Fe2Ge3 in P-4c2
functional: HSEsol
lattice constant a: 5.607 Å
lattice constant c: 8.994 Å
measured: a = 5.599, c = 8.953 Å (single crystal, 298 K, single-crystal X-ray diffraction)

AgVO8I2 in Pccn
functional: HSE06+D3
energy of formation: -0.80 eV per atom

Cu4O3 (copper oxide) in I41/amd
functional: GGA-PBEsol
volume: 11.7 Å³ per atom
measured: volume = 12.09 Å³/atom (diffraction)

cubic CsPbCl3 in Pm-3m, on the r2SCAN+rVV10 structure
functional: HSE
calculated band gap: 2.68 eV

olivine-type Al2BeO4
functional: LAK
elastic constant C33: 536 GPa
elastic constant C44: 152 GPa
elastic constant C66: 149 GPa

YFe3 intermetallic in R-3m
functional: r2SCAN+rVV10
energy of formation: 0.01 eV per atom

ThO2 in Fm-3m
functional: r²SCAN
elastic constant C33: 372 GPa
elastic constant C44: 75.9 GPa
elastic constant C66: 75.9 GPa
measured: C44 = 79.7 GPa (cubic, single crystal, 298 K)

Na2SrGeS4 in R3c, on the r2SCAN structure
functional: G0W0 from HSE06
calculated band gap: 4.85 eV
measured: optical gap = 3.8 eV (at an unstated temperature, from the absorption edge)

hexagonal Fe2P
functional: r2SCAN+D4
energy of formation: -0.34 eV per atom
measured: formation enthalpy = -160.25 kJ/mol (298 K)

CuSe3Br in Pmna
functional: r²SCAN
bulk modulus: 21 GPa

3C-SiC
functional: r²SCAN
elastic constant C33: 414 GPa
elastic constant C44: 261 GPa
elastic constant C66: 261 GPa
measured: C44 = 256 GPa (β, single crystal, 298 K)

Ag2RbSbS4 in P3221
functional: optB86b-vdW
volume: 26.4 Å³ per atom
measured: volume = 26.49 Å³/atom (diffraction)

BaNaP3O9 in P212121
functional: HSEsol
calculated band gap: 7.49 eV

alpha-Zn3P2
functional: PET-MAD (a learned potential that was trained on r2SCAN), at its own relaxed structure and not DFT's
energy of formation: -0.29 eV per atom
measured: formation enthalpy = -160 kJ/mol, or -0.33 eV/atom (298 K, thermochemical tables)

orthorhombic PbBr2
functional: GGA-PBEsol
calculated band gap: 3.02 eV
measured: optical gap = 3.97 eV (8 K, polarized reflectance)

helvite (Mn4Be3Si3O12S)
functional: DFT-LDA
isotropic shear modulus: 42.5 GPa
isotropic Young's modulus: 115 GPa
isotropic Poisson's ratio: 0.349
elastic constant C11: 168 GPa
elastic constant C12: 106 GPa
elastic constant C13: 106 GPa

BaMn2P2 (barium manganese phosphide) in I4/mmm
functional: SCAN
energy of formation: -1.00 eV per atom

PtPb intermetallic in P63/mmc
functional: AM05
lattice constant a: 4.300 Å
lattice constant c: 5.467 Å
measured: a = 4.26 Å (NiAs type)

zinc-blende CuCl in F-43m
functional: r2SCAN+D4
remark: without LO-TO splitting
top optical phonon: 164 cm⁻¹
measured: highest zone-centre phonon = 173 cm⁻¹ (single crystal, 80 K, Raman)

ReB4 (rhenium boride) in P63/mmc
functional: r2SCAN, Reuss's bound, as under hydrostatic pressure
bulk modulus: 313 GPa

russellite WBi2O6
functional: HSEsol
calculated least direct gap: 3.25 eV

zircon-type VCeO4
functional: optB86b-vdW
volume: 14.4 Å³ per atom
measured: volume = 14.62 Å³/atom (diffraction)

Mg7Si4O16H2 in C2
functional: r2SCAN+D3
remark: in the model cell's axes, which needn't be the real crystal's
elastic constant C11: 276 GPa
elastic constant C12: 70.5 GPa
elastic constant C13: 93.0 GPa
elastic constant C33: 299 GPa
elastic constant C44: 96.5 GPa
elastic constant C66: 90.8 GPa

hexagonal CrH
functional: PBE+U
spin moment of Cr: 3.31 μB

B3 AlSb
functional: AM05
energy of formation: -0.09 eV per atom
measured: formation enthalpy = -50.2 kJ/mol, or -0.26 eV/atom (cubic, 298 K)

Ca12Al14O33 (calcium aluminum oxide) in I-4
functional: PBE0
remark: without LO-TO splitting
top optical phonon: 933 cm⁻¹

Sc3CrO6 (scandium chromium oxide) in R-3
functional: vdW-DF3-opt2
lattice constant a: 8.765 Å
lattice constant c: 10.193 Å
measured: a = 8.82, c = 10.22 Å

orthorhombic BaBr2 in Pnma, on the r2SCAN+rVV10 structure
functional: HISS
calculated band gap: 5.80 eV

cubic Laves phase Zn2Hf
functional: r2SCAN+D4
longitudinal speed of sound: 4.63 km/s
transverse speed of sound: 2.71 km/s
Debye temperature: 355 K
measured: Debye temperature = 289 K (calorimetric, low-temperature thermal measurement)

MoCdTeO6 in P-421m, on the r2SCAN+rVV10 structure
functional: an optimally tuned hybrid with spin-orbit coupling
calculated band gap: 4.88 eV
measured: band gap = 3.59 eV (tetragonal)

CeRh3 intermetallic in Pm-3m
functional: AM05
volume: 15.9 Å³ per atom
measured: volume = 16.28 Å³/atom (diffraction)

CrCl2 (chromium chloride) in Pnnm
functional: vdW-DF2
energy of formation: -1.27 eV per atom
measured: formation enthalpy = -1.36 eV/atom (298 K)